Simulation summary

At the DFT-PBEsol level, the (11-20) surface of SrCu2Ga (space group R-3m) (8.5 Å film) shows a work function Φ of 3.62 eV.
According to DFT-r2SCAN, the (110) facet of trichromium silicide (Cr₃Si) (space group #225) (film 6.0 angstroms in thickness) (remark: doubtful) has a work function Φ of 4.76 eV. When Cr3Si (phase not stated) is measured, the work function is 3.23 eV (1400 K, thermionic emission).
At the DFT-r2SCAN level, the (010) facet of W₃Mo (space group #71) (film 8.9 angstroms in thickness) shows a work function Φ of 4.83 eV.
According to DFT-PBEsol, the (100) facet of CoNiGeSi (space group #4) (film 13.5 angstroms in thickness) has a work function Φ of 4.81 eV.
At the DFT (LDA) level, an atomically thin sheet of carbon (C) (space group #166) (layer count 1) shows a work function Φ of 4.65 eV. In the lab, C (graphene, P63/mmc) shows a work function of 4.34 eV (monolayer, film).
At the DFT-PBE level, the (100) facet of rutile vanadium dioxide (space group #136) (film 9.2 angstroms in thickness) shows a work function Φ of 5.80 eV. As measured, VO2 (P21/c) has a work function of 4.81 eV.
According to DFT (LDA), the (100) facet of Mn₂SiGe (space group #4) (film 9.2 angstroms in thickness) has a work function Φ of 4.57 eV.
At the DFT-PBE level, the (0001) facet of hcp potassium (film 3.9 angstroms in thickness) (remark: doubtful: the k-mesh, or the interpolation on it, may be too coarse) shows a work function Φ of 2.51 eV. Experiment gives K (Im-3m) a work function of 2.3 eV.
According to DFT-r2SCAN, a (111) film of Au (about 12 Å thick) has a work function Φ of 5.20 eV.
According to PW91, the (010) surface of MnFe3 (space group Cmmm) (3.9 Å film) (remark: doubtful) has a work function Φ of 4.56 eV.
According to rev-vdW-DF2, a sheet of Ge2SbScSe5 (space group P3m1) (2 layers) (remark: doubtful) has a work function Φ of 4.24 eV.
At the DFT-PBEsol level, the (010) facet of TiNbO₄ (space group #65) (film 10.1 angstroms in thickness) shows a work function Φ of 4.19 eV.
At the DFT-PBEsol level, the (010) facet of TiIrO₄ (space group #65) (film 6.4 angstroms in thickness) shows a work function Φ of 5.94 eV.
At the DFT (LDA) level, the (100) facet of Hf₂Ni₂Al (space group #127) (film 3.5 angstroms in thickness) shows a work function Φ of 3.54 eV.
At the DFT-PBEsol level, the (100) facet of gamma-Nb₄N₃ (space group #139) (film 10.9 angstroms in thickness) shows a work function Φ of 3.29 eV.
At the DFT-PBE level, a thin film exposing the (110) face of PtCdPb (~9 Å thick) shows a work function Φ of 4.17 eV.
At the DFT-PBE level, the (112̄0) facet of RhCu (space group #187) (film 4.0 angstroms in thickness) shows a work function Φ of 4.45 eV.
At the PBE+D3(BJ) level, the (112̄0) facet of GaInN₂ (space group #166) (film 4.8 angstroms in thickness) shows a work function Φ of 4.54 eV.
At the DFT-r2SCAN level, the (100) facet of MnP-type palladium monosilicide (space group #62) (film 5.5 angstroms in thickness) shows a work function Φ of 5.03 eV.
According to DFT-PBE, the (001) surface of MoSi2-type Hf2Cu (space group I4/mmm) (5.6 Å film) has a work function Φ of 3.80 eV.
At the DFT (LDA) level, the (010) facet of Pb₂SSe (space group #12) (film 10.5 angstroms in thickness) shows a work function Φ of 4.60 eV.
At the DFT-r2SCAN level, the (001) surface of ε-FeSi (space group P213) (4.4 Å film) (remark: doubtful) shows a work function Φ of 4.42 eV.
According to RPBE, the (010) facet of HfTiSi₄ (space group #38) (film 5.4 angstroms in thickness) has a work function Φ of 4.14 eV.
At the DFT-PBE level, a thin film exposing the (101) face of mercury (Hg) (~12 Å thick) (remark: doubtful) shows a work function Φ of 2.65 eV.